DFT results

| compound | symmetry | case | functional | calculated band gap [eV] | experiment |
|---|---|---|---|---|---|
| Sn5HgSe6 | C2/m, no. 12 | (010) slab, d_slab = 18.8 Å | hybrid DFT (HSE06) | 0.00 | - |
| Ba2CN2BrI | P1, no. 1 | - | hybrid DFT (HSE06) | 4.94 | - |
| BaCaSn | Pnma, no. 62 | - | HSE03 | 0.51 | - |
| CaIrSn | - | (100)-oriented film, about 11 Å thick, orientation given in the ordered crystal's axes, with magnesium in place of the outermost calcium | rMS-RPBEl | 0.00 | - |
| Au5Ag6Ga | - | (001)-oriented film, approximately 12 Å in thickness, {110}-oriented in the parent tetragonal frame, cadmium in place of the outermost silver | hybrid DFT (HSE06) | 0.00 | - |
| WMo2Ge4Si2 | Fmm2, no. 42 | - | hybrid DFT (HSE06) | 0.00 | - |
| MgZrNi2 | Fm-3m, no. 225 | - | BEEF-vdW | 0.00 | - |
| Sr4CaZn | P4/mmm, no. 123 | - | HISS | 0.00 | - |
| Sc4TiIr5 | P4/mmm, no. 123 | (101) slab, d_slab = 12.2 Å | hybrid DFT (HSE06) | 0.00 | - |
| Ti3MoRh | Cmcm, no. 63 | - | HSE12s | 0.00 | - |
| Mg5La2Y | I4/mmm, no. 139 | (110) slab, d_slab = 10.3 Å | DFT (r2SCAN) | 0.00 | - |
| FrCdI3 | C2/m, no. 12 | (001) slab, d_slab = 18.2 Å | DFT (r2SCAN) | 3.41 | - |
| Heusler ZrNi2Sn | - | (110) slab, d_slab = 8.8 Å | BEEF-vdW | 0.00 | bulk ZrNi2Sn (Heusler, Fm-3m): band gap = 0 eV (a metal, no gap) |
| NaAuC2 | P4/mmm | - | HSEsol | 1.69 | - |
| rock-salt AmP | - | (001) slab, d_slab = 11.2 Å | PBEsol+SOC | 0.00 | - |
| AgAlSe2 | Pna2_1, no. 33 | - | hybrid DFT (HSE06) | 2.43 | AgAlSe2 (I-42d): band gap = 2.55 eV |